Calculated properties

CsCl-type CoBe | r2SCAN | largest atomic moment: 0.51 μB | magnetisation: 0.31 T | size of the spin polarisation at Fermi level: 64 %
Li₂MoOsAl₄ (space group P4/mmm, tetragonal) | r2SCAN | calculated band gap: 0.0 eV
sodium tetrachlorobismuthate (space group P1̄, triclinic) | r2SCAN | density: 3.88 g/cm³ | energy above competing phases: 6 meV/atom | cohesive energy: 2.90 eV/atom
RbZn₂Cl₅ (space group P31m, trigonal) | r2SCAN | net moment: 0.0 μB/atom
Li₂SrCu₂P₂ (space group R3̄m, rhombohedral) | HSE06 | calculated band gap: 0.0 eV
CsBiO₂ (space group P4mm, tetragonal) | r2SCAN | net moment: 0.0 μB/atom
Rb₂Li₃GaO₄ (space group Ibam, orthorhombic) | r2SCAN | electronic permittivity: 2.89 | lowest optical vibration at Γ: 61 cm⁻¹ | highest vibration at Γ, with the longitudinal shift: 681 cm⁻¹
Tl2O (space group P63/mmc) | HSE06+D3 | calculated least direct gap: 0.94 eV | density: 10.77 g/cm³ | energy above competing phases: 43 meV/atom; vs expt.: Tl2O (rhombohedral, R-3m): density = 10.36 g/cm³
CsCdP (space group P6₃/mmc, hexagonal) | HSE06 | volume: 33 Å³/atom
xenon dichloride (space group P2/c, monoclinic) | HSE06 | calculated band gap: 4.1 eV
Li2NiCrO4 (space group P2/m) | r2SCAN+U | density: 4.55 g/cm³ | energy above competing phases: 30 meV/atom | states at Fermi level: 0.31 per eV per atom
Ca₃N₂H₄ (space group R3̄m, rhombohedral) | HSE06 | calculated least direct gap: 3.86 eV
LuScNi₃B₆ (space group Amm2, orthorhombic) | r2SCAN | net moment: 0.0 μB/atom
MgHfZr (space group Cmcm, orthorhombic) | r2SCAN | energy of formation: 0.1 eV/atom
U₃Fe₃Sb₄ (space group I4̄3d, cubic) | PBEsol (remark: the magnetic order is undecided) | largest atomic moment: 0.91 μB | magnetisation: 0.01 T | size of the spin polarisation at Fermi level: 53 % | lead of parallel spins over the best other order: -3 meV per magnetic atom
KIn(CO3)2 (space group Pbcn) | r2SCAN | calculated band gap: 4.4 eV
LiLaC (space group P4₂/mmc, tetragonal) | r2SCAN | energy of formation: 0.0 eV/atom
defect chalcopyrite cadmium gallium telluride | r2SCAN | volume: 33 Å³/atom; vs expt.: volume = 31.32 Å³/atom (diffraction)
Pd₆S (space group P3̄1c, trigonal) | r2SCAN+rVV10 | volume: 15 Å³/atom
K₃S₂ (space group Immm, orthorhombic) | r2SCAN+rVV10 | energy of formation: -1.1 eV/atom
SrIn₂ (space group Imma, orthorhombic) | r2SCAN | spin polarisation of the current, negative for the minority spin: 0.0 %
AcOsN2 (space group P4/mmm) | r2SCAN | phonon-limited resistivity at 300 K along the best direction: 8.16 μΩ cm | ratio of the highest to the lowest resistivity by direction: 4.33 | phonon-limited resistivity at 77 K by Ziman's formula in r2SCAN: 1.68 μΩ cm | rise of the phonon-limited resistivity with temperature at 300 K in r2SCAN: 0.404 % per K | Drude lifetime of the electrons at 300 K in r2SCAN: 12.0 fs | plasma energy in r2SCAN: 6.09 eV
TlV₃O₈ (space group Pc, monoclinic) | HSE06 | calculated least direct gap: 2.90 eV
LuCl3 (space group C2/m) | r2SCAN+rVV10 (remark: without LO-TO splitting) | top optical phonon: 273 cm-1
LaFe₆Co₆B₆ (space group R3̄m, rhombohedral) | r2SCAN | net moment: 1.0 μB/atom
BaAg₂Te₂ (space group Pnma, orthorhombic) | r2SCAN+rVV10 | calculated band gap: 1.1 eV
InTaS₂ (space group P6̄m2, hexagonal) | rev-vdW-DF2 | volume: 21 Å³/atom
Ca2Ta2O7 (space group P21) | r2SCAN | static permittivity: 30; vs expt.: Ca2Ta2O7 (monoclinic weberite polytype): static permittivity = 22.6 (ceramic, microwave frequency, corrected for porosity)
Pd3Tl2Se2 (space group R-3m) | PBEsol, Reuss's bound at 300 K | Reuss bulk modulus at 300 K by PBEsol: 58 GPa
Ba3Hf2O7 (space group I4/mmm) | HSE06 | calculated band gap: 5.2 eV
Cs4CdC16 (space group P-3m1) | r2SCAN | energy of formation: 0.0 eV/atom
ZrBeSi (space group P6̄m2, hexagonal) | r2SCAN+rVV10 | calculated band gap: 0.0 eV